DFT results

## pyrochlore scandium disilicate (#227), +2.25% shear strain between [001] and [110]
r2SCAN meta-GGA results
calculated min. direct gap: 4.359 eV

## C4H8N2O3 (#4), at 3 GPa
rVV10 results
volume: 7.2 Å3/atom
experimental value: C4H8N2O3 (P21) at ambient pressure: volume 8.03 Å³/atom (90 K, diffraction)

## AgLi2IrH6 (P-3m1)
DFT-LDA results
elastic stiffness constant C44: -0.52 GPa

## Zn2InAl3O8 (#8)
DFT (PBEsol) results
remark: doubtful
hole effective mass (harmonic mean over directions): 1.893 mₑ